B2F7Li [P21, no. 4] by PBE -> cell volume per atom 11.9 Å^3/atom
MgNiO2 (magnesium nickel oxide) [P4/mmm, no. 123] by HSE06+D3 -> computed band-gap energy 4.78 eV
Gd2Mn2I (gadolinium manganese iodide) [Cmcm, no. 63] by r2SCAN+rVV10 -> cell volume per atom 25.5 Å^3/atom
Li4SnS4 (lithium tin sulfide) [I-42m, no. 121] by r²SCAN -> cell volume per atom 21.4 Å^3/atom
F4H2OP2 [P-1, no. 2] by r2SCAN+rVV10 -> ρ_calc 2.11 g/cm³, decomposition energy ΔE_d (compound minus competing phases) 118 meV/atom, cohesive energy E_c 3.82 eV per atom
ScFe6Ga6 intermetallic [Immm, no. 71] by PBE -> formation energy per atom -0.31 eV per atom
MoBrCl3 [P-1] by r2SCAN+U+rVV10 -> ρ_calc 3.64 g/cm³, decomposition energy ΔE_d (compound minus competing phases) 125 meV/atom
Pt3Tl4Bi2 intermetallic [I4/mcm, no. 140] by r²SCAN -> net magnetic moment μ 0.00 μB/atom
CaO4S [I-42m, no. 121] by PBE -> ρ_calc 2.88 g/cm³, decomposition energy ΔE_d (compound minus competing phases) 21 meV/atom, cohesive energy E_c 5.07 eV per atom [measured: CaO4S (CaO4S II (anhydrite), Cmcm): density 2.96 g/cm³; CaO4S (Cmcm): cohesive energy 2887.8 kJ/mol, or 4.9883 eV per atom (298 K, standard enthalpy of atomisation)]
ferroelectric LiO3Ta by HSE06 -> computed smallest direct band-gap energy E_g,dir 5.44 eV, ρ_calc 7.45 g/cm³, decomposition energy ΔE_d (compound minus competing phases) -38 meV/atom [measured: smallest direct gap 4.9 eV (298 K), density 7.46 g/cm³ (trigonal (3m), single crystal)]
LiNbO3-type FeO3Ti by r²SCAN -> largest local moment 3.45 Bohr magnetons, μ_0M_s 0.00 T, energy change from FM to the most stable non-FM ordering -26 meV per magnetic atom [measured: FeO3Ti (ilmenite, R-3): ordered moment 4 μB (for Fe)]
SrTa2O6 (strontium tantalum oxide) [P4/mmm, no. 123] by r2SCAN+U -> formation energy per atom -3.37 eV per atom
CaAgBi [P63mc] by r²SCAN -> cell volume per atom 26.6 Å^3/atom
LuVOs2 intermetallic [Pm-3m, no. 221] by r²SCAN -> formation energy per atom -0.26 eV per atom
F3Mn2NbO3 [P21, no. 4] by r2SCAN+U -> cell volume per atom 12.8 Å^3/atom
TeSeO6 [R-3] by AFQMC on cohesion (with the RPA's size correction) -> atomisation energy per atom calculated with AFQMC 3.22 eV per atom, correlation share of E_coh 81 %
IrBe2 intermetallic [P63/mmc, no. 194] by PBE -> formation energy per atom -0.39 eV per atom
Rb2NaCoCl6 (rubidium sodium cobalt chloride) [Fm-3m, no. 225] by PBE -> cell volume per atom 26.1 Å^3/atom
Pb2AlTaO6 [Fm-3m] by PBEsol, harmonic -> lowest Γ-point optical phonon frequency (PBEsol, negative if imaginary) 31 cm⁻¹, PBEsol maximum zone-center phonon frequency without the nonanalytic term 822 cm⁻¹, lowest phonon frequency at cell-doubling q-points (PBEsol, negative if imaginary) 31 cm⁻¹, most negative imaginary-mode wavenumber calculated with the PBEsol functional (0 if none) 0 cm⁻¹, maximum phonon frequency (PBEsol) 822 cm⁻¹, mean vibrational frequency calculated with the PBEsol functional 305 cm⁻¹
Cs2HfTe3 (cesium hafnium telluride) [C2/c, no. 15] by PBE -> ρ_calc 4.91 g/cm³, cohesive energy E_c 3.55 eV per atom
sodium jarosite (Fe3H6NaO14S2) by r²SCAN -> cell volume per atom 9.8 Å^3/atom [measured: volume 9.86 Å³/atom (diffraction)]
Br10Cs4I2Sn3 [C2/m, no. 12] by HSE06 -> computed smallest direct band-gap energy E_g,dir 0.63 eV
Li2NiN [P6/mmm] by PBEsol -> formation energy per atom -0.38 eV per atom
Pd2Pb intermetallic [Pnma, no. 62] by r²SCAN -> ρ_calc 12.71 g/cm³, decomposition energy ΔE_d (compound minus competing phases) 38 meV/atom, cohesive energy E_c 3.94 eV per atom, density of states at the Fermi level 0.27 per eV per atom